Simulation summary

r²SCAN+D4 predicts that tetragonal K2CdSiTe4 [I-42m, #121] (+1.2% shear strain between [110] and [001]) has a calculated smallest direct gap of 1.447 eV.
HSE06 gives tetragonal ordered Hg0.5Zn0.5SnSb2 [I-4, #82] (+4.5% shear strain between [110] and [001]) (remark: doubtful: the k-points may have missed a band edge, or a crossing of bands) a calculated smallest direct gap of 0.185 eV.
GLLB-SC predicts that CuAlTe2 [I-42d] (-1.6% biaxial strain in the (001) plane) has a calculated smallest direct gap of 2.528 eV. As measured, unstrained CuAlTe2 (I-42d) has a band gap of 2.06 eV.
CAM-B3LYP gives trigonal ordered PbS0.8Te0.2 [P3m1, #156] a calculated smallest direct gap of 3.799 eV.
HSE06 gives cubic copper nitride (+3% uniaxial strain along [111], other dimensions held) a calculated smallest direct gap of 1.696 eV, an energy relative to the unstrained cell of 5.490 meV/atom and a uniaxial stress, positive in tension of 4.134 GPa. Experiment gives Cu3N (Pm-3m) a smallest direct gap of 1.79 eV (direct Tauc gap, N-rich film sputtered in pure N2 at 3.5 Pa, surface oxidised, transmission).
HSE06+D3 gives monoclinic GaSeBr [P21/m, #11] a calculated smallest direct gap of 3.232 eV.
DD-PBE0 predicts that triclinic YPSe4 [P-1, #2] (at 0.5 GPa) has a calculated smallest direct gap of 2.177 eV.
HSE06 gives orthorhombic YScIn2N4 [Pmm2, #25] (-3% uniaxial strain along [001]) a calculated smallest direct gap of 2.962 eV.
DD-r²SCANH+SOC gives cubic In3NbS4 [I-43m, #217] a calculated smallest direct gap of 2.766 eV.
vdW-DF-C09 predicts that monoclinic ScAg3As2O8 [C2/m, #12] (at 8 GPa) has a calculated smallest direct gap of 1.279 eV.
PBEsol gives cubic Ba4O3 [P-43m, #215] (+2.4% biaxial strain in the (111) plane) (remark: doubtful: the gap is so narrow that the bands may be crossed or inverted) a calculated smallest direct gap of 0.324 eV.
HSE06 predicts that MgCdSeTe [I212121] has a calculated smallest direct gap of 2.146 eV.
mTASK gives zinc-blende magnesium telluride (+2.25% shear strain between [001] and [110]) a calculated smallest direct gap of 5.226 eV. When unstrained MgTe (F-43m) is measured, the band gap is 3.5 eV (quoted in the Experimental column of Table 1).
WC predicts that gallium arsenide (GaAs) (+1.5% uniaxial strain along [001]) has a calculated smallest direct gap of 0.246 eV. As measured, unstrained GaAs (zincblende, F-43m) has a band gap of 1.42 eV (300 K, spectroscopic ellipsometry).
r2SCAN gives LaBiGa2O6 [R3] a calculated smallest direct gap of 3.767 eV.
rev-vdW-DF2 gives monoclinic ordered Mg0.5Zn0.25Cd0.25Te [Pm, #6] (+2.4% biaxial strain in the (001) plane) a calculated smallest direct gap of 1.162 eV.
SOGGA predicts that zinc selenide (ZnSe) has a calculated smallest direct gap of 1.285 eV. Measurements on it find a band gap of 2.67 eV (300 K, direct).
r²SCAN0 gives tetragonal KCdPO4 [I-4, #82] a calculated smallest direct gap of 6.353 eV.
TASK predicts that orthorhombic ordered In0.8Ga0.2P0.8Sb0.2 [Imm2, #44] (at 6 GPa) has a calculated smallest direct gap of 1.315 eV.
BEEF-vdW predicts that rhombohedral MgBiO3 [R-3, #148] (+2% biaxial strain in the (10-10) plane) has a calculated smallest direct gap of 0.682 eV.
B1WC gives trigonal zinc titanium nitride (ZnTiN2) [P3m1, #156] (on the lattice of ZnHfN2) a calculated smallest direct gap of 2.318 eV.
r2SCAN predicts that orthorhombic ordered In0.6Ga0.2Al0.2As [Imm2, #44] has a calculated smallest direct gap of 0.565 eV.
HISS predicts that rhombohedral HfSeH2 [R3m, #160] has a calculated smallest direct gap of 1.739 eV.
HSE06 predicts that monoclinic K2H2S [C2/c, #15] has a calculated smallest direct gap of 4.936 eV.